First-principles data

When orthorhombic CaO6Ta2 is calculated with DFT-PBE, the clamped-ion dielectric permittivity ε(∞) is 4.90. In experiments on GeS3Sn (P21/c), b = 10.22, c = 6.873 Å (on the paper's own axes). When GeS3Sn (P2_1/c) is calculated with DFT-PBEsol, the lattice parameter a is 7.222 Å, the unit cell dimension b is 10.040 Å, the cell parameter along the c axis is 6.826 Å and the β is 105.14 degrees. When K2Mg(CO3)2 (R-3m) is calculated with vdW-DF2, the G_iso is 27.7 GPa, the polycrystalline Young's modulus E is 72.2 GPa, the effective isotropic Poisson ratio is 0.303, the C11 is 163 GPa, the C12 is 53.5 GPa and the C13 is 30.2 GPa. In the lab, Se2W (P63/mmc) shows a highest zone-centre phonon of 310 cm⁻¹ (resonant Raman scattering). When 2H-Se2W is calculated with r2SCAN0 (remark: without LO-TO splitting), the highest-frequency Γ mode without LO–TO splitting is 325 1/cm. When EuMnO3 (Pnma) is calculated with HSEsol, the calculated direct gap E_g^dir is 2.05 eV. Experimentally, FeO3Y (Pnma) has a band gap of 2.6 eV. We ran PBE0 on perovskite FeO3Y (on the r2SCAN+U structure) and found that its calculated VBM–CBM gap is 4.42 eV. We ran DFT (LDA) on cubic Laves phase Al2Gd and found that its Gd spin moment is 7.12 μB. Experimentally, Cl3Sc (R-3) has a = 6.378, c = 17.79 Å (293 K, diffraction). We ran DFT-PBE on Cl3Sc (R-3) and found that its lattice parameter a is 6.489 Å and its cell parameter along the c axis is 20.397 Å. Measurements on Rh2Si (Pnma) find a = 5.41, b = 3.93, c = 7.38 Å (X-ray diffraction, on the paper's own axes). We ran DFT (r2SCAN) on Rh2Si (Pnma) and found that its lattice parameter a is 5.455 Å, its unit cell dimension b is 3.922 Å and its cell parameter along the c axis is 7.364 Å. When BiO4V (C2/c) is measured, the bulk modulus is 150 GPa. We ran RPBE on tetragonal zircon BiO4V (I4_1/amd) and found that its bulk elastic modulus is 95 GPa. We ran vdW-DF3-opt2 on Ag2O4W (Pnn2) and found that its cell volume per atom is 13.6 Å^3/atom. When NaO6Si2V (C2/c) is calculated with B3LYP, the calculated VBM–CBM gap is 3.43 eV. In the lab, Fe3Al2Si3O12 (Ia-3d) shows a formation enthalpy of -5265.5 kJ/mol, or -2.7287 eV/atom (almandine, 298 K, assessed for consistency with phase equilibria). When Fe3Al2Si3O12 (Ia-3d) is calculated with DFT-PBEsol, the formation energy from the elements is -2.26 eV/atom. In the lab, VBO3 (R-3c) shows a = 4.573, c = 14.32 Å (diffraction). We ran DFT-PBEsol on calcite-type VBO3 (R-3c) and found that its lattice parameter a is 4.597 Å and its cell parameter along the c axis is 14.387 Å. In the lab, GaS9SbTb4 (Aea2) shows a = 13.53, b = 13.85, c = 14.05 Å (293 K, diffraction, on the paper's own axes). We ran r2SCAN+D3 on GaS9SbTb4 (Aea2) and found that its lattice parameter a is 13.469 Å, its unit cell dimension b is 13.807 Å and its cell parameter along the c axis is 14.031 Å. When A15 GeNb3 (Pm-3n) is calculated with MS2, the formation energy from the elements is -0.35 eV/atom. We ran HSE06+D3 on monoclinic Cu2GeS3 (Cc) and found that its C33 is 150 GPa, its C44 is 30.9 GPa and its C66 is 40.0 GPa. Measurements on As2Te3 (C2/m) find a = 14.4 Å (300 K, on the paper's own axes). We ran BEEF-vdW on alpha-As2Te3 (C2/m) and found that its lattice parameter a is 15.073 Å, its unit cell dimension b is 4.085 Å, its cell parameter along the c axis is 10.350 Å and its β is 94.97 degrees. In experiments on GeO2 (P42/mnm), the C33 is 599.4 GPa (single crystal, ultrasonics), the C44 is 161.5 GPa (rutile structure, 298 K) and the C66 is 258.4 GPa (rutile structure, 298 K). We ran HSEsol on argutite (GeO2) and found that its C33 is 627 GPa, its C44 is 166 GPa and its C66 is 276 GPa. We ran r2SCAN+rVV10 on α-Cl9Cs3Sb2 (P321) and found that its formation energy from the elements is -1.72 eV/atom. In experiments on FeLuO3 (Pnma), the saturation moment per atom is 0.0108 μB (orthoferrite, in a saturating field, weak ferromagnetic moment of canted antiferromagnet). When FeLuO3 orthoferrite is calculated with r2SCAN+U (remark: in its own antiferromagnetic order), the net magnetization is 0.00 μ_B/atom. We ran vdW-DF-cx on Heusler HfRu2Sn and found that its formation energy from the elements is -0.63 eV/atom. In experiments on InNbO4 (P2/c), the bulk modulus is 179 GPa (wolframite). We ran optB88-vdW on wolframite InNbO4 and found that its bulk elastic modulus is 167 GPa. As measured, H2Y (Fm-3m) has a formation enthalpy of -54 kcal/mol (298.15 K). We ran DFT-PBEsol on δ-H2Y and found that its formation energy from the elements is -0.79 eV/atom.